First-principles data

formula, symmetry, experiment, method, remark, result
GaNbC2, P63mc, -, PBE, without LO-TO splitting, highest phonon wavenumber at q = 0 (without LO–TO splitting) 806 cm⁻¹
WTiMo2Te8, Pm, -, PBE+D3(BJ), -, DOS near E_F (about ±0.4 eV) 0.433 states/eV per atom
wurtzite AlAs, -, AlAs (F-43m): bulk modulus 74 GPa (X-ray diffraction in a diamond anvil cell), PBEsol, -, bulk modulus B 72 GPa
Pb6SSe2Te3, C2, -, PBE, -, cell volume per atom 32.4 Å^3/atom